{"formula": "BiSiTe3", "sg": "R-3, No. 148", "xc": "HSE06 hybrid DFT", "theoretical min. direct gap [eV]": 1.24, "theoretical Eg (with SOC) [eV]": 0.40, "measured": "band gap 0.25 eV (infrared absorption edge)"}
{"formula": "Hf3Al4C6", "sg": "R-3m, No. 166", "xc": "r2SCAN, for its lowest face", "surface formation energy per unit area [J m⁻²]": 1.17, "electron work function [eV]": 4.15}
{"formula": "BaNdCuTe3(001) slab", "sg": "Cmcm, No. 63", "xc": "r2SCAN meta-GGA", "remark": "perhaps lowered by a distortion", "surface energy [J m⁻²]": 0.42}
{"formula": "Sc2TcSi2", "sg": "P4/mbm", "case": "(211) surface", "xc": "r2SCAN meta-GGA", "work function φ [eV]": 4.02}
{"formula": "Ga4GeAs2S(102) slab", "sg": "I-42m, No. 121", "xc": "r2SCAN+rVV10", "surface energy [J m⁻²]": 0.85}
{"formula": "Sr16CuCo7Te8O48", "sg": "P-1", "xc": "r2SCAN+U", "shear elastic modulus [GPa]": 48, "Young's modulus [GPa]": 130}
{"formula": "SrCuGe3", "sg": "I4mm, No. 107", "xc": "r2SCAN+rVV10", "shear elastic modulus [GPa]": 38, "Young's modulus [GPa]": 97}
{"formula": "Sr6YGa(BO3)6", "sg": "R-3", "xc": "HSE06 hybrid DFT", "theoretical min. direct gap [eV]": 6.60}